* O₂Sb (space group C2/m): BEEF-vdW average volume per atom 16.0 Å³/atom; vs experimental value: O2Sb (Pna21): volume 12.81 Å³/atom (diffraction)
* Au2HgSiS4 (space group I-42m): MS1 average volume per atom 21.9 Å³/atom
* Hg₂MgSSe₂ (space group Cmc2₁): PET-MAD-S 1.6 (machine-learned potential) arithmetic mean of the Voigt and Reuss shear moduli 14.11 GPa, VRH Young's modulus 38.65 GPa, ν (Hill average) 0.369, polycrystalline P-wave velocity 3.306 km/s, S-wave velocity of the polycrystalline material 1.504 km/s, Debye temperature from elastic constants 167.6 K
* indium arsenide InAs (space group P4₂/mnm): SCAN+rVV10 average volume per atom 29.6 Å³/atom; vs experimental value: InAs (F-43m): volume 27.79 Å³/atom (diffraction)